Computed values

AlN (F4̄3m, No. 216), -0.75% [111] uniaxial strain | WC | calculated direct band gap 4.136 eV; vs lab value: AlN (F-43m): smallest direct gap 5.93 eV (film, spectroscopic ellipsometry)
VReSb₄ (Cm, No. 8) | DFT-PBEsol | incompressibility 112 GPa
HgGeCl₆ (R3̄, No. 148) | DFT-PBEsol | min. optical phonon freq. at Γ (imag. as negative) 41.65 cm^-1 | mean clamped-ion dielectric constant 5.238 | directionally averaged long-wavelength refractive index 2.289
CaZnAl4 (F-43m) | PET-OMAD-S (machine-learned potential) | formation energy from the elements 0.0 eV/atom
ordered Zr₀.₅Ti₀.₅Br₄ (P2, No. 3) | HSE06+D3 | min. optical phonon freq. at Γ (imag. as negative) 24.04 cm^-1
Zr₂PtPdSi₂ (P6̄m2, No. 187) | DFT-PBEsol | V/N 17 Å³ per atom
ZrAuGa (F-43m) | MS2 | V/N 20 Å³ per atom
ZrPd₅ (Cmmm, No. 65) | DFT (LDA) | density of states within about 0.2 eV of the Fermi energy 0.449 states/eV per atom